Computed values

We ran DFT (PBEsol) on high-temperature LaIr2Si2 and found that its volume is 17.3 Å³/atom. When LaIr2Si2 (I4/mmm) is measured, the volume is 17.18 Å³/atom (diffraction).

When In5As3Sb2 [C2/m, No. 12] is calculated with MACE-MPA-0 (machine-learned potential), the shear modulus (Hill average) is 21.05 GPa, the Young's modulus (Hill average) is 55.75 GPa, the Poisson's ratio (Hill average) is 0.325, the longitudinal speed of sound in a polycrystal is 3.455 km/s, the transverse speed of sound in a polycrystal is 1.761 km/s and the elastic Debye temperature is 199.6 K.

We ran r2SCAN+rVV10 on CsRbNbI6 [F-43m] and found that its density of states within about 0.4 eV of the Fermi level is 0.781 states/eV per atom.

We ran BEEF-vdW on Sn replacing Zn (site 1 of 5) in CuZn15 [P-6m2, No. 187] (1 in every 45 substituted) (remark: doubtful: it includes the strain energy of another functional's geometry) and found that its substitution energy is 0.90 eV.

We ran r2SCAN meta-GGA on In4AlGa7P6As6 [P1, No. 1] and found that its electron effective mass is 0.10 m_e.

We ran HSE06 hybrid DFT on CdAl4SbAsP2Se [Pm, No. 6] and found that its volume is 24.0 Å³/atom.

When La2Y2BiSb [Imma] is calculated with HSE06 hybrid DFT, the theoretical band gap is 0.00 eV.

We ran DFT-LDA on a neutral Bi monovacancy (site 1 of 2) in Y5SbBi4 [Immm, No. 71] (periodic cell with 30 atoms) and found that its density of states within about 0.4 eV of the Fermi level is 0.268 states/eV per atom.

We ran rVV10 on Hg replacing Ga in TiCoPdGa [F-43m, No. 216] (1 in every 8 substituted) (remark: doubtful: the cells may be in different spin or electronic states, so their differences needn't come from the stated change) and found that its net spin moment of the cell is 5.85 μB.

When VCo8 [I4/mmm, No. 139] is calculated with r2SCAN meta-GGA (remark: doubtful; without LO-TO splitting), the highest zone-center phonon is 278 cm-1.

We ran LDA+SOC on Fe replacing Ni (site 1 of 2) in Ni3Se4O10Cl2 [C2/m, No. 12] (with 16.7% iron) (remark: not the ground state) and found that its net spin moment of the cell is 13.98 μB, its largest spin moment on one atom is 3.635 μB and its largest orbital moment on one atom, in size is 0.195 μB.

When the (010) surface of LiTlZnSe2 [C2/m] (4.1 Å film) is calculated with HSE06 hybrid DFT, the theoretical band gap is 3.20 eV.

When the (100) surface plane of BaIr2Sn2 [P4/nmm, No. 129] (9.1 Å thin film) is calculated with r2SCAN meta-GGA, the work function is 3.60 eV.

We ran r2SCAN+rVV10 on an ultrathin sheet of TaOI2 [C2/m, No. 12] (1-layer slab) and found that its electron affinity is 4.02 eV.

When K2RuBr6 [C2/m] is calculated with vdW-DF, the theoretical band gap is 0.00 eV.

We ran HSE06 hybrid DFT on the (110) surface of MgHfZn2 [Fm-3m] (4.6 Å film) and found that its theoretical band gap is 0.00 eV.